DFT results

Compound & Space group & Case & lab value & Functional & Result \\
\hline
chalcopyrite magnesium silicon arsenide & - & - & band gap 1.83 eV & HSE06 & computed band gap Eg 1.81 eV \\
SnAgRbCl6 & P312 & - & - & PBEsol & enthalpy of formation -1.14 eV atom⁻¹ \\
Zn2NbHf & Fm-3m & - & - & r2SCAN & mass per unit volume 9.941 g/cc; average distance from each atom to its closest neighbor 2.794 angstrom; cell parameter a 6.453 angstrom; ⟨d⟩ from the Nb site to its 8 NNs 2.794 angstrom \\
GaZnCa2 & Fm-3m & on the lattice of Ca2AuGa & - & r2SCAN & average distance from each atom to its closest neighbor 3.141 angstrom; ⟨d⟩ from the Zn site to its 8 NNs 3.141 angstrom \\